Task: estimate the MACE-MPA-0 (machine-learned potential) result for GeSi₃O₈ [C2, #5] (+1% biaxial strain in the (001) plane).
Answer: volume 16.0 Å³/atom

Task: estimate the DFT-PBE result for TiNi₂AuZn₂ [P4mm, #99] (-2.4% biaxial strain in the (100) plane) (remark: doubtful).
Answer: energy relative to the unstrained cell 2.987 meV/atom

Task: estimate the DFT-PBEsol result for La₂O₂Te [I4/mmm, #139].
Answer: density 6.731 g/cm³, mean distance to the nearest neighbour 2.598 Å, lattice constant a 4.082 Å, lattice constant c 12.96 Å and mean distance from the La site to its 4 nearest neighbours 2.363 Å
When it is measured, a = 4.12, c = 13.1 Å (tetragonal).

Q: What does GFN1-xTB (tight binding) give for Ga₂Al₃NAs₄ [I4̄m2, #119]?
A: The shear modulus (Hill average) is 27.65 GPa, the Young's modulus (Hill average) is 72.39 GPa, the elastic constant C11 is 121.1 GPa, the elastic constant C12 is 37.15 GPa, the elastic constant C13 is 48.51 GPa and the elastic constant C33 is 71.53 GPa.

Q: What does DFT-PBEsol give for Hf₅Zr₂C₇ [C2/m, #12] (-3% biaxial strain in the (100) plane)?
A: The density of states within about 0.4 eV of the Fermi level is 0.146 states/eV per atom, the energy relative to the unstrained cell is 40.08 meV/atom and the mean in-plane stress, positive in tension is -18.04 GPa.

Task: estimate the HSE06@PBE result for berlinite AlPO₄ [P3₁21, #152] (+1.2% shear strain between [1-100] and [11-20]).
Answer: calculated band gap 7.46 eV
Measurements on unstrained AlPO4 (phase not stated) find an optical gap of 8.1 eV.

Task: estimate the MACE-MPA-0 (machine-learned potential) result for Li₂TaNbO₆ [R3̄, #148] (+3.6% biaxial strain in the (0001) plane).
Answer: energy relative to the unstrained cell 20.42 meV/atom and mean in-plane stress, positive in tension 7.739 GPa

Task: estimate the SevenNet-l3i5 (machine-learned potential) result for Cu3N [P6322].
Answer: energy of formation 0.42 eV/atom
As measured, Cu3N (D0_9, Pm-3m) has a formation enthalpy of 74.4 kJ/mol (298.15 K).

Q: What does DFT-PBEsol give for a freestanding sheet of As₂Se₃ (+1.6% biaxial strain in its plane)?
A: The ionization energy is 5.31 eV.

Task: estimate the PBE0 result for HfZr₃O₈ [I4̄2m, #121] (-3.6% biaxial strain in the (001) plane, other dimensions held).
Answer: calculated smallest direct gap 6.801 eV

Q: What does PET-MAD-S 1.6 (machine-learned potential) give for AlSbO₄ [P3₁21, #152] (at 1.5 GPa)?
A: The volume is 14.7 Å³/atom.

Task: estimate the PBE+D3(BJ) result for a freestanding sheet of Bi₂Se₂Te (-0.75% biaxial strain in its plane).
Answer: ionization energy 5.85 eV

Q: What does DFT-PBEsol give for InTl₂GaSe₄ [P2/m, #10]?
A: The energy of formation is -0.43 eV/atom.

Task: estimate the PET-OMat-S (machine-learned potential) result for Al2NP [P3m1] (+6.75% shear strain between [0001] and [1-100]) (remark: without LO-TO splitting).
Answer: top optical phonon 624 cm-1

Task: estimate the HSE06@PBE result for TaNbO₅ [C2/m, #12] (at 4 GPa).
Answer: calculated smallest direct gap 3.760 eV

Q: What does PET-MAD-S 1.6 (machine-learned potential) give for CdZn₃S₄ [P3m1, #156]?
A: The lowest optical phonon at the zone centre (negative if imaginary) is 38.50 cm⁻¹.

Q: What does rVV10 give for Ag₂In₃ [C2/m, #12] (remark: doubtful: the k-mesh, or the interpolation on it, may be too coarse)?
A: The density of states within about 0.2 eV of the Fermi level is 0.358 states/eV per atom.

Task: estimate the PBEsol+D3(BJ) result for Ag₂H₂PCl [Pm, #6] (remark: doubtful: it includes the strain energy of another functional's geometry).
Answer: energy of formation 0.17 eV/atom

Task: estimate the DFT-PBE result for SrTaTe₃ [P6₃/mmc, #194] (on the lattice of BaTaTe3).
Answer: density of states within about 0.2 eV of the Fermi level 0.444 states/eV per atom

Task: estimate the vdW-DF-cx result for Ca₂Si₂Se₃Te₃ [Cm, #8] (on the lattice of Ca2Ge2Se3Te3).
Answer: density of states within about 0.2 eV of the Fermi level 0.235 states/eV per atom

Task: estimate the LAK result for Zr2SnSiO8 [Pmmm].
Answer: calculated band gap 2.34 eV

Task: estimate the HSE06@PBE result for Bi₄S₃Te₃ [Cm, #8] (+2.4% biaxial strain in the (100) plane).
Answer: calculated smallest direct gap 0.569 eV
In the lab, unstrained Bi2Te1.5S1.5 (alloy, R-3m) shows a band gap of 0.2 eV (ARPES at 10-80 K).

Task: estimate the DFT-PBEsol result for Hf₄TiC₅ [Immm, #71].
Answer: density of states within about 0.2 eV of the Fermi level 0.142 states/eV per atom

Task: estimate the DFT-HSE06 result for YPaO₄ [I4₁/amd, #141] (+1.5% biaxial strain in the (001) plane).
Answer: calculated band gap 4.37 eV